DFT results

| Crystal | Space group | System | Method | Remark | Result | expt. |
|---|---|---|---|---|---|---|
| Ta2W3C5 | Amm2 | - | GGA-PBEsol | without LO-TO splitting | top optical phonon 653 cm-1 | - |
| InSb | P4/nmm, #129 | - | rVV10 | doubtful | mean Fermi velocity 5.699 10⁵ m/s | - |
| L21 FeCo$_{2}$Ga | - | +0.75% uniaxial strain parallel to [111] | CHGNet 0.3.0 (machine-learned potential) | - | volume 12 Å³/atom | unstrained FeCo2Ga (Fm-3m): volume = 11.80 Å³/atom (diffraction) |
| La2O2Te | I4/mmm | +1.5% uniaxial strain along [110] | r²SCAN | - | energy relative to the unstrained cell 1.892 meV/atom; uniaxial stress, positive in tension 1.877 GPa | - |
| ordered Sn$_{0.5}$Ge$_{0.5}$S$_{0.5}$Te$_{0.5}$ | Pmn2$_{1}$, #31 | - | HSE | - | theoretical band gap 1.0 eV | - |
| CaMnRhP$_{2}$ | I-4m2, #119 | - | PET-OMat-S (machine-learned potential) | - | volume 16 Å³/atom | - |
| SnGe7Si4 | P1 | +0.8% biaxial strain in the (001) plane | GGA-PBEsol | - | volume 23 Å³/atom | - |
| CaCdO$_{2}$ | R-3m, #166 | - | r²SCAN | - | elastic Debye temperature 454.2 K | - |
| Hf$_{4}$InPC$_{2}$ | P-6m2, #187 | - | r2SCAN+SOC | - | energy of formation -1.0 eV/atom | - |
| MgInNO | Pmc2$_{1}$, #26 | - | r²SCAN | doubtful | hole mass (harmonic mean over directions) 1.547 m_e | - |
| CsLiSnBr$_{4}$Cl$_{2}$ | C2, #5 | -3% isotropic strain within the (001) plane | PET-MAD-S 1.6 (machine-learned potential) | without LO-TO splitting | top optical phonon 304 cm-1 | - |
| Ti3Rh | Pm-3n | - | r²SCAN | - | energy of formation -0.4 eV/atom | - |